{"compound": "LaNi4In6", "space_group": "I-42m", "system": "(100) surface, 10.0 Å film", "method": "r2SCAN", "work function φ [eV]": 4.21}
{"compound": "Cu2O (copper(I) oxide)", "space_group": "Cmcm, #63", "system": "(100) surface plane, 11.0 Å slab", "measured": "bulk Cu2O (cuprite, Pn-3m): band gap 2.2 eV", "method": "HSE12s", "theoretical minimum vertical band gap [eV]": 2.483}
{"compound": "W4AlSe8", "space_group": "F-43m", "method": "HSE06", "theoretical energy band gap [eV]": 0.00}
{"compound": "MnS2O6F2 (manganese(II) fluorosulfate)", "space_group": "P-3, #147", "method": "HISS", "hole eff. mass (directional harmonic avg.) [mₑ]": 3.982, "maximum local spin moment [μB]": 4.498}
{"compound": "Ru2Co2NiAl5", "system": "(11-20) film, about 8 Å thick (on the ordered crystal's own axes)", "method": "HISS", "average DOS within approximately ±0.2 eV of the Fermi level [states/eV per atom]": 0.298}
{"compound": "TiAu2Al", "space_group": "Fm-3m, #225", "system": "silver at the gold position, 1 in every 16 substituted", "method": "HSE06", "energy of substitution [eV]": 0.65}
{"compound": "Cu2ZnSiS2Se2", "space_group": "Fmm2, #42", "method": "r2SCAN", "lattice parameter a [Å]": 7.535, "length of lattice vector b [Å]": 7.655, "unit cell dimension c [Å]": 10.79}
{"compound": "W3MoSe4Te4", "space_group": "Pm, #6", "system": "bromine at the tellurium position (site 3 of 4), x_Br = 25%", "method": "rev-vdW-DF2", "average DOS within approximately ±0.4 eV of the Fermi level [states/eV per atom]": 0.301}
{"compound": "Cu3NbS3Se", "space_group": "R3m, #160", "system": "phosphorus at the selenium position, 1 in every 4 substituted", "method": "HSE06", "energy of substitution [eV]": 2.26}
{"compound": "Hf2GaN (10-10)", "space_group": "P6_3/mmc, #194", "system": "8.3 Å slab", "method": "PBEsol", "work function φ [eV]": 3.99}
{"compound": "PtAu", "space_group": "R-3m, #166", "system": "nickel at the platinum position, 1 in every 16 substituted", "method": "BEEF-vdW", "energy of substitution [eV]": 0.29}
{"compound": "MgAgSn", "space_group": "I4/mmm", "system": "neutral Sn vacancy, 30-atom cell", "method": "HSE06", "average DOS within approximately ±0.4 eV of the Fermi level [states/eV per atom]": 0.327}
{"compound": "Mg2Ga", "space_group": "R32, #155", "method": "r²SCAN+D3(BJ)-ATM", "remark": "doubtful", "average DOS within approximately ±0.4 eV of the Fermi level [states/eV per atom]": 0.333}
{"compound": "ordered Ga0.8Al0.2As", "space_group": "Cm, #8", "method": "PBEsol+D3(BJ)", "remark": "doubtful: it includes the strain energy of another functional's geometry", "enthalpy of formation [eV per atom]": -0.28}
{"compound": "SrAuIn (010)", "space_group": "Pnma, #62", "system": "9.5 Å slab", "method": "PBEsol", "surface energy [J/m²]": 0.81}
{"compound": "Ba4RhO6", "space_group": "I4/mmm, #139", "method": "PBEsol+DMFT", "largest lasting magnetic moment of any d shell in the paramagnetic regime [μB]": 0.397, "largest instantaneous d-shell magnetic moment [μB]": 1.361}
{"compound": "PdPtSb2", "space_group": "P-3m1", "system": "(10-10) surface, 14.3 Å film", "method": "r2SCAN", "surface energy [J/m²]": 0.67}
{"compound": "TiIrZnGa (110)", "space_group": "F-43m, #216", "system": "10.8 Å slab", "method": "MS-PBEl", "remark": "doubtful: it includes the strain energy of another functional's geometry", "surface energy [J/m²]": 1.64}
{"compound": "D03 Fe3Ge", "measured": "Fe3Ge (Pm-3m): ordered moment 2.2 μB (for Fe, magnetization and Mossbauer spectroscopy)", "method": "rMS-RPBEl", "average DOS within approximately ±0.4 eV of the Fermi level [states/eV per atom]": 0.826, "spin polarization ratio near the Fermi energy [%]": -20.51, "maximum local spin moment [μB]": 2.508}
{"compound": "Pd5CuGa6 (010)", "space_group": "Cmmm, #65", "system": "6.5 Å slab", "method": "r2SCAN", "theoretical energy band gap [eV]": 0.00}
{"compound": "Ta2Nb5V5", "space_group": "P2/m, #10", "method": "rev-vdW-DF2", "remark": "doubtful: it includes the strain energy of another functional's geometry", "enthalpy of formation [eV per atom]": 0.08}
{"compound": "CsNaHgF6", "space_group": "P312", "system": "neutral F vacancy, 27-atom cell", "method": "r2SCAN", "average DOS within approximately ±0.4 eV of the Fermi level [states/eV per atom]": 0.537}
{"compound": "La8Al2Ge", "space_group": "C2/m", "system": "(100) surface, 8.8 Å film", "method": "PBEsol", "work function φ [eV]": 2.96}
{"compound": "CsRbInBiI6", "space_group": "F-43m, #216", "method": "PBEsol", "average volume per atom [Å³/atom]": 47.3}
{"compound": "Sc2RuNi", "space_group": "Fm-3m, #225", "method": "PET-OMat-S (machine-learned potential)", "average volume per atom [Å³/atom]": 16.2}
{"compound": "YIr3AlB", "space_group": "P63/mmc", "method": "PBEsol", "remark": "doubtful: the cell and its end members may not have kept one structure", "YIr3B2–YIr3Al2 mixing energy (P6/mmm endmembers as reference) [meV per atom]": 194.0}
{"compound": "NaFeGe2O6 (001)", "space_group": "C2/c, #15", "system": "5.3 Å slab", "method": "r2SCAN", "remark": "not the ground state", "net spin moment [μB per atom]": 0.50}
{"compound": "BaSr2Zn", "system": "(110)-oriented film, ≈8-Å-thick layer with the outermost Ba substituted by Ca, indices in the ordered crystal's lattice basis", "method": "HSE12s+SOC", "work function φ [eV]": 2.64}
{"compound": "Ni2AsPO8", "space_group": "Imm2, #44", "method": "TM", "net spin moment [μB per atom]": 0.17}
{"compound": "CoGa2 (001)", "space_group": "Cmcm, #63", "system": "6.9 Å slab", "method": "HISS", "theoretical energy band gap [eV]": 0.00}
{"compound": "ZrTi2SiO8", "space_group": "Cmmm, #65", "method": "SevenNet-l3i5 (machine-learned potential)", "average volume per atom [Å³/atom]": 10.6}
{"compound": "Sc4Ge2O", "space_group": "I4/mmm, #139", "system": "tin at the germanium position, 1 in every 10 substituted", "method": "r2SCAN", "lattice parameter a [Å]": 4.157, "unit cell dimension c [Å]": 14.84, "average distance from the impurity site to the 9 nearest atoms [Å]": 3.028, "relative change in volume per atom [%]": 1.245}